{"compound": "pyrite-type PtSb2", "space_group": "Pa-3", "method": "MACE-MPA-0 (machine-learned potential)", "mean atomic volume [Å^3/atom]": 23.4, "experimental value": "volume = 22.28 Å³/atom (diffraction)"}
{"compound": "Ti2SiO2", "space_group": "I-4m2", "method": "LDA", "mean atomic volume [Å^3/atom]": 15.0}
{"compound": "NiAg2Cu4", "space_group": "I4mm", "method": "PET-OMat-S (machine-learned potential)", "mean atomic volume [Å^3/atom]": 13.3}
{"compound": "ordered GaP₀.₄As₀.₆", "space_group": "I4̄m2, tetragonal", "method": "PBE", "mean atomic volume [Å^3/atom]": 23.0}
{"compound": "high-temperature clinoenstatite (MgSiO₃)", "space_group": "C2/c, monoclinic", "system": "(010) biaxial strain, ε = +1%", "method": "PBE", "mean atomic volume [Å^3/atom]": 10.6, "experimental value": "unstrained MgSiO3 (Pbca): volume = 10.39 Å³/atom (diffraction)"}
{"compound": "CuAu-ordered In₀.₅Ga₀.₅P", "space_group": "P4̄m2, tetragonal", "system": "(001) biaxial strain, ε = +1.5%", "method": "GFN1-xTB (tight binding)", "mean atomic volume [Å^3/atom]": 24.4}
{"compound": "In3Ni2", "space_group": "P-3m1", "method": "PBE", "mean atomic volume [Å^3/atom]": 18.3, "experimental value": "volume = 17.65 Å³/atom (diffraction)"}
{"compound": "Be3ZnSe4", "space_group": "R3m", "method": "PBEsol", "mean atomic volume [Å^3/atom]": 18.3}
{"compound": "TiTa", "space_group": "Cmmm, orthorhombic", "method": "PBEsol", "mean atomic volume [Å^3/atom]": 17.0}
{"compound": "CuAl₅", "space_group": "R3̄c, rhombohedral", "method": "EAM (force field)", "mean atomic volume [Å^3/atom]": 16.0}
{"compound": "MnRuP2", "space_group": "P21/m", "system": "-3% biaxial strain in the (100) plane", "method": "rev-vdW-DF2", "mean atomic volume [Å^3/atom]": 11.9}
{"compound": "InGaAl2P4", "space_group": "P3m1", "method": "LDA", "mean atomic volume [Å^3/atom]": 21.0}